Simulation summary

r²SCAN predicts that scandium(III) oxide (#33) has a mass per unit volume of 3.72 g/cc, a decomposition energy (negative if stable) of 95 meV per atom and an E$_{coh}$ of 7.08 eV/atom. Experiment gives Sc2O3 (Ia-3) a cohesive energy of 7.03 eV per atom (with the zero-point motion left in, extrapolated to 0 K, from enthalpies of formation and atomisation). Experiment gives Sc2O3 (cubic, Ia-3) a density of 3.91 g/cm³ (single crystal). r²SCAN predicts that SrIn4O6 (Cmcm) has a mass per unit volume of 6.75 g/cc, a decomposition energy (negative if stable) of 262 meV per atom, an E$_{coh}$ of 4.31 eV/atom and a DOS at the Fermi level of 0.20 per eV per atom. PBEsol predicts that Co$_{3}$BeSi$_{4}$ (cobalt beryllium silicide) (#166) has a mass per unit volume of 5.40 g/cc, a decomposition energy (negative if stable) of 41 meV per atom and a DOS at the Fermi level of 0.44 per eV per atom. r2SCAN+U predicts that Sr2MgMoO6 (I4/m) has a mass per unit volume of 5.28 g/cc and a decomposition energy (negative if stable) of -35 meV per atom. r²SCAN predicts that Cu$_{2}$Hg$_{2}$AsI$_{3}$ (#115) has a mass per unit volume of 6.60 g/cc, a decomposition energy (negative if stable) of 82 meV per atom and an E$_{coh}$ of 2.06 eV/atom. r²SCAN predicts that Zr$_{4}$N$_{3}$ (zirconium nitride) (#221) has a mass per unit volume of 7.02 g/cc, a decomposition energy (negative if stable) of 79 meV per atom, an E$_{coh}$ of 6.92 eV/atom and a DOS at the Fermi level of 0.66 per eV per atom. r2SCAN+rVV10 gives Sb$_{2}$TeS$_{2}$ (#62) a mass per unit volume of 4.93 g/cc, a decomposition energy (negative if stable) of 30 meV per atom and an E$_{coh}$ of 3.07 eV/atom. r²SCAN gives platinum digermanide (#225) a mass per unit volume of 10.37 g/cc, an E$_{coh}$ of 4.74 eV/atom and a DOS at the Fermi level of 0.367 per eV per atom. r2SCAN+rVV10 gives Sn2TeS (Pmc21) a mass per unit volume of 5.71 g/cc, a decomposition energy (negative if stable) of 43 meV per atom and an E$_{coh}$ of 3.49 eV/atom. r²SCAN gives Zr$_{7}$NbMo intermetallic (#146) a mass per unit volume of 7.01 g/cc, a decomposition energy (negative if stable) of 66 meV per atom, an E$_{coh}$ of 5.72 eV/atom and a DOS at the Fermi level of 0.95 per eV per atom. r²SCAN predicts that Mn$_{6}$TeO$_{12}$ (#148) has a mass per unit volume of 5.43 g/cc, a decomposition energy (negative if stable) of 64 meV per atom and an E$_{coh}$ of 4.77 eV/atom. r2SCAN+rVV10 predicts that Tl3VO4 (Imm2) has a mass per unit volume of 8.01 g/cc, a decomposition energy (negative if stable) of -29 meV per atom and an E$_{coh}$ of 4.61 eV/atom. r2SCAN+rVV10 gives Sc$_{2}$SiSe (#141) a mass per unit volume of 4.02 g/cc, a decomposition energy (negative if stable) of 55 meV per atom, an E$_{coh}$ of 5.33 eV/atom and a DOS at the Fermi level of 0.16 per eV per atom. r²SCAN predicts that BePO$_{2}$N (#9) has a mass per unit volume of 2.81 g/cc, a decomposition energy (negative if stable) of -24 meV per atom and an E$_{coh}$ of 5.60 eV/atom. r²SCAN gives Hf$_{2}$B$_{2}$N (#194) a mass per unit volume of 12.30 g/cc, a decomposition energy (negative if stable) of 59 meV per atom, an E$_{coh}$ of 7.33 eV/atom and a DOS at the Fermi level of 0.32 per eV per atom. r2SCAN+U gives Ni$_{4}$MnO$_{5}$ (nickel manganese oxide) (#166) a mass per unit volume of 6.48 g/cc. r²SCAN gives Li$_{2}$MgNb$_{4}$O$_{8}$ (lithium magnesium niobium oxide) (#10) a mass per unit volume of 5.76 g/cc, a decomposition energy (negative if stable) of 30 meV per atom and an E$_{coh}$ of 6.20 eV/atom. vdW-DF-cx gives YSiF (#63) a mass per unit volume of 4.62 g/cc, a decomposition energy (negative if stable) of 104 meV per atom and a DOS at the Fermi level of 0.16 per eV per atom. r2SCAN+U gives BaCo$_{2}$Mn$_{2}$O$_{8}$ (barium cobalt manganese oxide) (#12) a mass per unit volume of 4.69 g/cc and a decomposition energy (negative if stable) of -16 meV per atom. r²SCAN gives Mg$_{3}$InB$_{2}$ (magnesium indium boride) (#156) a mass per unit volume of 3.66 g/cc, a decomposition energy (negative if stable) of 52 meV per atom, an E$_{coh}$ of 3.42 eV/atom and a DOS at the Fermi level of 0.23 per eV per atom. r²SCAN gives MnNiAl4 (I41/amd) a mass per unit volume of 4.68 g/cc, a decomposition energy (negative if stable) of 106 meV per atom, an E$_{coh}$ of 4.01 eV/atom and a DOS at the Fermi level of 0.33 per eV per atom. r2SCAN+rVV10 predicts that BiSnSe$_{2}$ (bismuth tin selenide) (#123) has a mass per unit volume of 7.28 g/cc, a decomposition energy (negative if stable) of 140 meV per atom, an E$_{coh}$ of 3.14 eV/atom and a DOS at the Fermi level of 0.57 per eV per atom. r²SCAN gives ZnAl$_{2}$SnN$_{4}$ (zinc aluminum tin nitride) (#121) a mass per unit volume of 5.16 g/cc, a decomposition energy (negative if stable) of 33 meV per atom and an E$_{coh}$ of 4.71 eV/atom. r2SCAN+rVV10 gives KCd$_{6}$ScTe$_{8}$ (potassium cadmium scandium telluride) (#164) a mass per unit volume of 5.41 g/cc, a decomposition energy (negative if stable) of 23 meV per atom and an E$_{coh}$ of 2.81 eV/atom. r2SCAN+rVV10 gives CuGaGe$_{2}$N$_{4}$ (#82) a mass per unit volume of 6.29 g/cc, a decomposition energy (negative if stable) of 54 meV per atom and an E$_{coh}$ of 4.57 eV/atom. r²SCAN predicts that Cu$_{6}$HfTaTe$_{7}$I (#160) has a mass per unit volume of 6.70 g/cc, a decomposition energy (negative if stable) of 27 meV per atom and an E$_{coh}$ of 3.81 eV/atom. r2SCAN+U predicts that MgCo(CO3)2 (R-3) has a mass per unit volume of 3.62 g/cc and a decomposition energy (negative if stable) of 0 meV per atom. r2SCAN+U gives Pt$_{7}$VO$_{16}$ (platinum vanadium oxide) (#12) a mass per unit volume of 10.90 g/cc and a decomposition energy (negative if stable) of -4 meV per atom. r²SCAN predicts that ZnSc$_{8}$Ti$_{9}$N$_{18}$ (zinc scandium titanium nitride) (#166) has a mass per unit volume of 4.88 g/cc, a decomposition energy (negative if stable) of 30 meV per atom, an E$_{coh}$ of 6.43 eV/atom and a DOS at the Fermi level of 0.32 per eV per atom. rev-vdW-DF2 gives ScTeI (#59) a mass per unit volume of 4.99 g/cc and a decomposition energy (negative if stable) of 7 meV per atom. r²SCAN predicts that AcVO$_{4}$ (actinium vanadium oxide) (#14) has a mass per unit volume of 6.34 g/cc, a decomposition energy (negative if stable) of -266 meV per atom and an E$_{coh}$ of 6.56 eV/atom. r2SCAN+D4 predicts that LiAgS (lithium silver sulfide) (#166) has a mass per unit volume of 4.70 g/cc and a decomposition energy (negative if stable) of 32 meV per atom.